AlZnLa (Imm2, #44) was studied in TM, where its computed band-gap energy equals 0.00 eV.
Within CHGNet 0.3.0 (machine-learned potential), Ca2CuO3 (Immm) (+1% biaxial strain in the (100) plane) is found to have a volume of 13.0 Å^3/atom. When unstrained Ca2CuO3 (Immm) is measured, the volume is 12.56 Å³/atom (diffraction).
Within vdW-DF3-opt2, Al$_{3}$Mo (P6$_{3}$/mmc, #194) (on the lattice of TiAl3) is found to have a DOS near E$_{F}$ (about ±0.2 eV) of 0.806 states/eV per atom.
Hg$_{5}$ZnTe$_{6}$ (I222, #23) was studied in PET-OMat-S (machine-learned potential) (remark: doubtful: the cell and its end members may not have kept one structure), where its mixing energy relative to ZnTe and HgTe in the P6422 structure equals 1.895 meV atom⁻¹.
Sn$_{2}$Ni$_{2}$PbO$_{7}$ (I4/mmm, #139) was studied in HSE06 hybrid DFT (remark: not the ground state), where its maximum local spin moment equals 1.750 μ_B.
Within DFT-LDA, Al$_{2}$Ni$_{3}$Ca (P6/mmm, #191) (remark: without LO-TO splitting) is found to have a highest phonon wavenumber at q = 0 (without LO–TO splitting) of 407 cm⁻¹.
VTiGe (P4/nmm, #129) was studied in r2SCAN meta-GGA, where its E$_{form}$ equals -0.64 eV/atom.
Within vdW-DF3-opt1, TaRu$_{4}$Ti$_{3}$ (Pmmm, #47) (remark: doubtful: it includes the strain energy of another functional's geometry) is found to have an E$_{form}$ of -0.66 eV/atom.
Within rVV10, TiVS$_{3}$Se (P3m1, #156) is found to have a second-order elastic constant C$_{13}$ of 15.40 GPa, a second-order elastic constant C$_{33}$ of 48.45 GPa, a second-order elastic constant C$_{44}$ of 14.03 GPa, a maximum local spin moment of 0.941 μ_B and a VRH Poisson's ratio of 0.230.
Within HSE06+D3, CaClI (C2/m, #12) (-1.5% uniaxial strain along [001]) is found to have a computed minimum direct band gap of 5.383 eV, a strain energy per atom of 1.210 meV atom⁻¹ and an axial stress under uniaxial loading (tensile positive) of -0.459 GPa.
Within PET-OMAD-S+D3(BJ) (machine-learned potential), HfLa$_{2}$MgO$_{6}$ (R$\bar{3}$, #148) (remark: without LO-TO splitting) is found to have a highest phonon wavenumber at q = 0 (without LO–TO splitting) of 684 cm⁻¹.
Within HLE17, ZnRbSb (P6$_{3}$/mmc, #194) is found to have a hole effective mass (harmonic mean over directions) of 0.102 m_0.
Within DFT (PBEsol), CdZn4O5 (R3m) (+1% biaxial strain in the (0001) plane) is found to have a wavenumber of the lowest-lying optical phonon at the Brillouin zone centre (negative if imaginary) of 37.91 cm⁻¹.
Within PET-MAD-S 1.6 (machine-learned potential), AlGa$_{4}$InN$_{6}$ (P3m1, #156) is found to have a bulk elastic modulus of 183 GPa.
orthorhombic BaSi$_{2}$ (-2% uniaxial strain along [010]) was studied in CAM-B3LYP, where its computed band-gap energy equals 4.18 eV. Measurements on unstrained BaSi2 (Pnma) find a band gap of 1.24 eV (diffuse reflectance).
Within HSE06 hybrid DFT, ordered Rb$_{0.5}$Cs$_{0.5}$InSe$_{2}$ (P$\bar{6}$m2, #187) (on the lattice of RbCsSc2Se4) is found to have a computed minimum direct band gap of 2.271 eV.
AlPtTiLi (F$\bar{4}$3m, #216) was studied in r2SCAN meta-GGA, where its electron effective mass equals 0.72 m_0.
InAg$_{2}$Hf (Fm$\bar{3}$m, #225) was studied in PET-OMAD-S (machine-learned potential), where its bulk elastic modulus equals 113 GPa.
Within HSE06+D3(BJ), ZnF$_{2}$ (R$\bar{3}$m, #166) is found to have a computed minimum direct band gap of 6.455 eV. Measurements on ZnF2 (P42/mnm) find a band gap of 7.0 eV.
Within r²SCAN+SOC, ScAcAgKSe$_{4}$ (P2/m, #10) (remark: doubtful) is found to have an electron effective mass of 0.60 m_0.
ordered ZnSe$_{0.4}$Te$_{0.6}$ (I$\bar{4}$m2, #119) was studied in r2SCAN meta-GGA, where its volume equals 26.1 Å^3/atom.
Within SCAN+rVV10, GaMo$_{2}$C (P$\bar{6}$m2, #187) is found to have an E$_{form}$ of -0.06 eV/atom.
Within HSE06 hybrid DFT, RuNiLaSi$_{2}$ (I$\bar{4}$m2, #119) (remark: without LO-TO splitting) is found to have a highest phonon wavenumber at q = 0 (without LO–TO splitting) of 392 cm⁻¹.
W$_{5}$Nb$_{2}$ (R$\bar{3}$m, #166) was studied in DFT (PBEsol) (remark: without LO-TO splitting), where its highest phonon wavenumber at q = 0 (without LO–TO splitting) equals 244 cm⁻¹.